Calculated properties

When GdNi5 [P6/mmm] (+3% uniaxial strain along [11-20]) is calculated with GGA-PBEsol, the calculated band gap is 0.00 eV. We ran rev-vdW-DF2 on ordered ReSe0.25Te1.75 [#156] and found that its density is 9.394 g/cm³, its mean distance to the nearest neighbour is 2.674 Å, its lattice constant a is 3.640 Å, its lattice constant c is 26.45 Å and its mean distance from the Re site to its 6 nearest neighbours is 2.681 Å. When SnGeSe4 [P-421m] is calculated with MACE-MPA-0+D3(BJ) (machine-learned potential), the volume is 25.3 Å³/atom. Experimentally, YBi (Fm-3m) has a band gap of 0 eV (metallic, no gap). We ran GGA-PBEsol on NaCl-type yttrium bismuthide and found that its calculated band gap is 0.00 eV. When InGa [Aem2] (-1.2% uniaxial strain along [001]) is calculated with GGA-PBE, the volume is 25.2 Å³/atom. We ran GGA-PBEsol on PtRu3GeSi3 [Pm] and found that its mean distance from the Ru site to its 10 nearest neighbours is 2.656 Å. When CSeSnZn [#24] (+0.75% uniaxial strain along [010]) is calculated with GGA-PBE (remark: doubtful: the gap is so narrow that the bands may be crossed or inverted), the calculated smallest direct gap is 0.098 eV. When Pt3LiPd [P21/m] is calculated with LDA (remark: doubtful: it includes the strain energy of another functional's geometry), the formation energy is -0.28 eV/atom. We ran MACE-MPA-0 (machine-learned potential) on PtCd4 [P4/nbm] and found that its volume is 22.6 Å³/atom. When HfSe$_8$TiZr$_2$ [#38] is calculated with GGA-PBEsol, the formation energy is -1.15 eV/atom. We ran GGA-PBE on δ-AuSn and found that its density of states within about 0.2 eV of the Fermi level is 0.334 states/eV per atom and its mean Fermi velocity is 11.31 10⁵ m/s. When HfPtPd2Ge2 [P2/m] (+3.6% shear strain between [100] and [010]) is calculated with rev-vdW-DF2, the calculated band gap is 0.00 eV.